Task: estimate the HSE06 hybrid DFT result for a neutral Cu vacancy (site 4 of 4) in PtPd2Cu9 (space group P4/mmm) (48-atom cell).
Answer: DOS within ~0.4 eV of EF 0.244 states/eV per atom

Q: What does SCAN0 give for Ba3Ti2SnO9 (space group Cmm2)?
A: The computed widest band gap in the vicinity of the Fermi level is 5.064 eV and the computed energy of the lowest unoccupied state relative to the highest occupied state is 5.064 eV.

Q: What does HSE06 hybrid DFT give for Cd₂Mg₂S₃Te (space group R3m)?
A: The computed widest band gap in the vicinity of the Fermi level is 1.401 eV and the computed energy of the lowest unoccupied state relative to the highest occupied state is 1.401 eV.

Q: What does r2SCAN meta-GGA give for neutral antisite vanadium on the zirconium sublattice in a sheet of VZr₂Se₆ (36-atom cell)?
A: The DOS within ~0.4 eV of EF is 0.373 states/eV per atom, the spin polarization ratio near the Fermi energy is 73.37 %, the total spin magnetic moment of the cell is 5.447 μ_B and the highest spin moment of any atom is 1.488 μ_B.

Q: What does WC give for gold at the tin position (Au_Sn) in scrutinyite-type tin(IV) oxide (1 in 8) (remark: doubtful: the run may have ended in a false, metastable or unconverged electronic or spin state)?
A: The computed widest band gap in the vicinity of the Fermi level is 0.841 eV.
In the lab, SnO2 (Pbcn) shows a band gap of 3.74 eV (film, optical transmission).

Q: What does HSE06+D3 give for GaGeS3 (space group P-31m)?
A: The mean atomic volume is 21.0 Å³ per atom.

Task: estimate the DFT-LDA result for a 2D form of Ga₃AlIn₄S₆Se₂ (remark: doubtful: it includes the strain energy of another functional's geometry).
Answer: mixing enthalpy ΔH_mix with respect to In₂Ga₂S₃Se and In₂Al₂S₃Se in the same 2D structure -3.047 meV atom⁻¹

Task: estimate the DD-r2SCANH result for germanium disulphide (GeS₂) (space group I4̄2d).
Answer: computed widest band gap in the vicinity of the Fermi level 4.325 eV and computed energy of the lowest unoccupied state relative to the highest occupied state 4.325 eV
As measured, GeS2 (amorphous) has an optical gap of 3.2 eV (298 K, approximate).

Q: What does HSE06 hybrid DFT give for NbTiZrN₃ (space group C2/c)?
A: The DOS within ~0.4 eV of EF is 0.325 states/eV per atom.

Q: What does GGA-PBEsol give for iridium at the titanium position (Ir_Ti) in orthorhombic barium metatitanate (25% Ir)?
A: The a-axis length is 3.970 angstrom, the unit cell dimension b is 5.616 angstrom, the lattice parameter c is 5.616 angstrom, the average distance from the impurity site to the 6 nearest atoms is 2.001 angstrom and the relative change in volume per atom is -1.286 %.

Task: estimate the PBE0-1/3 result for CoOsBaO₆ (space group P312).
Answer: computed widest band gap in the vicinity of the Fermi level 3.160 eV, computed energy of the lowest unoccupied state relative to the highest occupied state 3.160 eV and highest spin moment of any atom 0.558 μ_B

Q: What does HSE06 hybrid DFT give for the Zn₄Ag₃Pt (110) surface (space group P4/mmm) (4.1 Å film)?
A: The computed band gap is 0.00 eV.

Task: estimate the rSCAN result for the BiSn₂SbTe₅ (010) surface (space group Cm) (6.2 Å film) (remark: doubtful: it includes the strain energy of another functional's geometry).
Answer: surface energy per unit area 0.11 J/m^2

Task: estimate the HISS result for Al₂Cr₃TaC₂ (space group P3m1).
Answer: DOS within ~0.4 eV of EF 0.290 states/eV per atom

Task: estimate the r2SCAN meta-GGA result for ZnHg₂STe₂ (space group I4̄m2).
Answer: mean atomic volume 29.9 Å³ per atom

Task: estimate the GGA-PBEsol result for ordered Ta₀.₆Nb₀.₄W (space group P2/m) (remark: doubtful).
Answer: DOS within ~0.2 eV of EF 0.645 states/eV per atom

Q: What does optB88-vdW give for the PtIrYSi₂ (100) surface (space group P4/nmm) (10.2 Å film) (remark: doubtful: it includes the strain energy of another functional's geometry)?
A: The surface energy per unit area is 1.81 J/m^2.

Task: estimate the HSE06 hybrid DFT result for silver at the calcium position (Ag_Ca) in half-Heusler BiAuCa (1 in 8).
Answer: DOS within ~0.4 eV of EF 0.123 states/eV per atom

Q: What does GGA-PBEsol give for CuAuInAlTe4 (space group C2)?
A: The mean atomic volume is 29.5 Å³ per atom.

Task: estimate the OFR2 result for Hf5AgSn3 (space group P63/mcm).
Answer: DOS within ~0.4 eV of EF 0.691 states/eV per atom

Task: estimate the vdW-DF3-opt1 result for a neutral nitrogen vacancy (V_N) (site 2 of 2) in Ga₃Sc₂YN₆ (space group C2/m) (36-atom cell, from the pure elements).
Answer: energy of formation 3.47 eV

Q: What does evGW@r2SCAN give for S substituting for O (6-fold site) in Sr6ZrO8 (space group Fm-3m) (12.5% S)?
A: The computed widest band gap in the vicinity of the Fermi level is 5.550 eV and the computed energy of the lowest unoccupied state relative to the highest occupied state is 5.550 eV.

Q: What does PET-OMat-S (machine-learned potential) give for Ni₂Fe₂Zr₇Hf₅ (space group C2)?
A: The K0 is 108 GPa.

Q: What does DFT-LDA give for a neutral Al vacancy in AgAlGeS4 (space group I-4) (35-atom cell, from the pure elements)?
A: The energy of formation is 5.74 eV.